1. Rb<sub>2</sub>SiGeH<sub>6</sub> [Pm]: PBEsol cell volume per atom 17.2 Å³/atom
2. Sc<sub>6</sub>AlFeO<sub>2</sub> [Fm-3m]: HSE06 (remark: doubtful: it includes the strain energy of another functional's geometry) formation energy from the elements -1.41 eV/atom
3. Sc<sub>4</sub>SnN<sub>2</sub>Se [P-6m2]: MACE-MPA-0 (machine-learned potential) (remark: without LO-TO splitting) highest-frequency Γ mode without LO–TO splitting 390 cm^-1
4. Sc2TiO [Cmmm]: HISS calculated band-gap energy 0.00 eV
5. CsPbIrH<sub>6</sub> [P3m1]: PBEsol CBM effective mass 0.96 m_0
6. CaYS<sub>2</sub> [R-3m]: HSE06 calculated band-gap energy 0.00 eV
7. ZrTiSi [P4/nmm]: r2SCAN cell volume per atom 17.6 Å³/atom
8. WOBr<sub>3</sub> [C2/m], ε_[100] = -1%, uniaxial: rVV10 cell volume per atom 25.0 Å³/atom
9. ZrMoTi<sub>2</sub>Si<sub>4</sub> [Pm]: AM05 cell volume per atom 15.0 Å³/atom
10. Ti<sub>2</sub>RhPtGa<sub>2</sub> [P-6m2]: HSE06 calculated band-gap energy 0.00 eV
11. CoPt<sub>8</sub> [I4/mmm], external pressure of 15 GPa: r2SCAN unit-cell parameter c 3.834 Å, mean distance to the closest neighbouring atom 2.672 Å, shortest Co–X distance (X in the first shell) 2.683 Å
12. ordered Sn<sub>0.25</sub>Si<sub>0.75</sub> [P-6m2]: LDA electronic density of states near the Fermi level (within about 0.2 eV) 0.107 states/eV per atom
13. SiC [Imm2]: r2SCAN cell volume per atom 11.3 Å³/atom; vs experimental value: SiC (R3m): volume = 10.33 Å³/atom (diffraction)
14. HfZrSn<sub>2</sub>S<sub>8</sub> [Cm]: r2SCAN+D3(BJ) average distance between Zr and its 6 nearest neighbours 2.562 Å, average distance between Hf and its 6 nearest neighbours 2.543 Å
15. CaMg<sub>3</sub>Ge<sub>8</sub> [R-3m]: MACE-MPA-0 (machine-learned potential) elastic stiffness constant C<sub>44</sub> 18.47 GPa, ν<sub>H</sub> 0.319, longitudinal sound speed in the polycrystalline material 4.299 km/s, transverse elastic wave velocity in the polycrystal 2.215 km/s, Debye temperature from elastic wave velocities 263.7 K
16. Sc<sub>2</sub>ZnGa [P4/mmm]: PET-OMAD-S (machine-learned potential) formation energy from the elements -0.55 eV/atom